Calculations on the tantalum vanadium nitride TaVN2 [#156] with PET-OMat-S (machine-learned potential) (remark: doubtful: it relaxed to a cell whose proportions differ from the given one's by over 8%) yield a volume of 12.1 Å³ per atom. When unstrained NaAlSi2O6 (C2/c) is measured, the volume is 10.02 Å³/atom (2 K, diffraction). Calculations on NaAlSi2O6 jadeite (biaxially strained by +1.5% in the (001) plane) with DFT (r2SCAN) yield a volume of 10.3 Å³ per atom.